First-principles data

formula; space group; case; theory; remark; result; observed
full-Heusler FeCo2Ge; -; -; r2SCAN; doubtful; "electronic DOS in a window of about ±0.2 eV centered on the Fermi energy 0.155 states/eV per atom; spin polarisation in the vicinity of the Fermi level 89.73 %"; -
ordered MoSe0.5Te1.5; -; ultrathin sheet, uniaxial strain of +1% parallel to the shortest primitive vector; HSE06; doubtful; conduction band minimum below the vacuum level 3.88 eV; -
antiperovskite Ca3NBi; -; -; LDA; -; "Hill-averaged Poisson ratio 0.173; longitudinal sound velocity v_l (polycrystalline) 5.162 km s⁻¹; isotropic aggregate V_S 3.247 km s⁻¹; Θ_D (elastic) 379.9 K"; -
Br3 Cl3 K2 Re1; R3m; -; HSE06@PBE; -; net magnetic moment μ 0.33 Bohr magnetons per atom; -
Mo4GaSe8; F-43m; +0.8% biaxial strain in the (001) plane; PBEsol; doubtful: the smearing may have much effect on the result; "spin polarisation in the vicinity of the Fermi level -20.68 %; largest local magnetic moment (spin contribution) 0.169 μB"; -
C54 titanium disilicide; Fddd; uniaxial [010] strain of +2.4%; r2SCAN; doubtful: the average over energy may be far from the value at the Fermi level itself, and can even change the other way; electronic DOS in a window of about ±0.2 eV centered on the Fermi energy 0.354 states/eV per atom; -
cubic BaZrO3; Pm-3m; started as Amm2; MACE-MPA-0 (machine-learned potential); -; compression modulus 150 GPa; -
rock-salt ScS; Fm-3m; +1.5% biaxial strain in the (111) plane; PBE; -; mean atomic volume 18.0 Å^3/atom; unstrained ScS (Fm-3m): volume = 17.23 Å³/atom (diffraction)
ordered PbZr0.5Ti0.5O3; Pmm2; under biaxial strain of +1.5% in the (010) plane; MACE-MPA-0 (machine-learned potential); doubtful: it relaxed to a cell whose proportions differ from the given one's by over 8%; mean atomic volume 15.0 Å^3/atom; -
Cu2 P1 S2 Sc1; I4/mmm; uniaxial [100] strain of -1%; PBEsol; doubtful; mean strain normal to the load axis 0.297 %; -
Ge2 Si2 V1 W1; P4/mmm; under biaxial strain of +2% in the (001) plane; r2SCAN; -; "a-axis lattice constant 3.297 Å; lattice parameter c 7.898 Å; density 8.435 g/cm3; ⟨d_NN⟩ 2.557 Å; minimum distance from Ge to its nearest neighbors 2.583 Å; maximum distance from Ge to its first-shell neighbors 2.732 Å"; -
C1 Ge1 Pb1 Sn1; Pmm2; -; optB88-vdW; -; formation energy from the elements 0.84 eV atom⁻¹; -